Computed values

| Compound | Space group | Theory | Remark | Cell volume per atom [A^3/atom] | measured |
|---|---|---|---|---|---|
| Sr4SnS5 | I4/m, #87 | PET-OMat-S (machine-learned potential) | - | 27.4 | - |
| GaB4As2P2Sb | P1, #1 | r²SCAN | - | 15.2 | - |
| NaLiCO3 | P6_3/mmc, #194 | SevenNet-l3i5+D3(BJ) (machine-learned potential) | - | 11.9 | NaLiCO3 (P1): volume = 10.78 Å³/atom (295 K, diffraction) |
| Cs2ClF | P4/mmm | PBEsol | - | 35.0 | - |
| K2NaBP2 | C2/m, #12 | SOGGA | - | 26.2 | volume = 27.16 Å³/atom (diffraction) |
| Sr2CaMgCl8 | Immm, #71 | LDA | - | 27.3 | - |
| SrMg5Se2S4 | C2, #5 | r²SCAN | - | 20.2 | - |
| Pt2NiZn | I4/mmm | PBEsol | - | 13.4 | - |
| W4Mo3 | R3m, #160 | r²SCAN | - | 15.8 | - |
| InGaCrAlO6 | R3, #146 | SevenNet-l3i5 (machine-learned potential) | - | 10.4 | - |
| Ti2CoNiGe2 | Pmc21 | HISS | - | 13.3 | - |
| MnFe3Ni | R3m | PBEsol | doubtful | 10.2 | - |
| TaRh3Co3Al | Amm2, #38 | MACE-MPA-0 (machine-learned potential) | - | 13.4 | - |
| Lu2NbVO8 | I-4m2, #119 | r²SCAN | - | 13.5 | - |
| Pd3Cu | Pm-3m | r²SCAN | - | 14.1 | - |
| Ta2SnO6 | C2/m | MACE-MPA-0 (machine-learned potential) | - | 15.0 | Ta2SnO6 (Cc): volume = 12.85 Å³/atom (diffraction) |
| TaNb2Mo9 | Immm, #71 | HSE06 | - | 15.9 | - |
| Ir7Rh3 | C2/m, #12 | MACE-MPA-0 (machine-learned potential) | - | 14.3 | - |
| FePd2O6 | P-31m, #162 | r2SCAN+rVV10 | - | 10.8 | - |
| Ba2SeH2 | I4/mmm | LDA | - | 22.5 | - |
| CrPdPt3 | Cm | r²SCAN | - | 15.0 | - |
| Mg2CdZn2S5 | I-4m2, #119 | PBEsol | - | 21.6 | - |
| Nb3MoWAl | Cm | HSE06 | - | 16.8 | - |
| Li4BaAs2 | R-3m, #166 | PBEsol | - | 20.1 | - |
| YZnSbO | P4/nmm, #129 | PBEsol | - | 18.9 | - |
| TiTa4Mo5 | P4/mmm, #123 | PET-OMat-S (machine-learned potential) | - | 16.7 | - |
| Ag4Al3 | R3m, #160 | PET-OMAD-S (machine-learned potential) | - | 16.3 | - |
| HgAs2 | I4_122, #98 | PET-OMat-S (machine-learned potential) | - | 27.7 | - |
| Ca2IrRh3 | R-3m, #166 | PET-OMAD-S (machine-learned potential) | - | 17.3 | - |
| YCuSe2 | P3m1, #156 | PET-OMat-S (machine-learned potential) | - | 23.3 | - |
| Ag3Au5Sn | Imm2, #44 | HSE06 | - | 18.2 | - |
| Ti3In | Fm-3m, #225 | PBEsol | - | 17.5 | - |